CH3EuO7S (P43): theory against experiment

Volume. Measurements give 10.66 Å³/atom (296 K, diffraction) and 10.66 Å³/atom (296 K, diffraction). Calculations give 10.52 Å³/atom with r2SCAN+rVV10.